Computed values

formula, symmetry, case, method, calculated band gap [eV], measured
Pd2S3, #59, -, HSE06 hybrid DFT, 1.05, -
AlSbTeZn, #160, start: r²SCAN, GW (G0W0@r2SCAN), 2.28, -
B2H3O14ScZn8, #5, spin-unpolarized, r2SCANh, 3.68, -
BiSe2 (bismuth diselenide), #12, -, r2SCAN+D4, 1.00, -
Hg5Cd2, C2/m, -, r2SCAN+rVV10, 0.00, -
spinel magnesium gallate, #227, -, DD-r2SCANH with spin-orbit coupling, 6.65, -
KNaBi2Ti4O12, R3, -, HSE06 hybrid DFT, 4.19, -
Ba15MnSn8Te24, P1, -, HSEsol, 2.04, -
Cu4Si2U, #65, -, r2SCAN meta-GGA, 0.00, -
MoO3-II, P21/m, -, G0W0 with spin-orbit coupling, 3.67, "MoO3 (orthorhombic alpha-MoO3, Pnma): band gap = 3.2 eV"
Cs8F48H8Hg7Mn, #8, -, HSE06 hybrid DFT, 1.77, -
Al2Cd2O5, #160, -, r2SCAN meta-GGA, 0.84, -
ordered Ga0.5Al1.5O3, #2, -, HSE06 hybrid DFT, 5.77, "Ga0.5Al1.5O3 (alloy, R-3c): band gap = 7.88 eV (film, XPS energy-loss onset)"
Sc2SiTe, #141, -, HSE06 hybrid DFT, 0.00, -
Ag2CdS3SeSn, #8, -, DD-r2SCANH with spin-orbit coupling, 1.28, -
β-HfMo2O8, C2/c, -, r2SCAN+rVV10, 3.31, -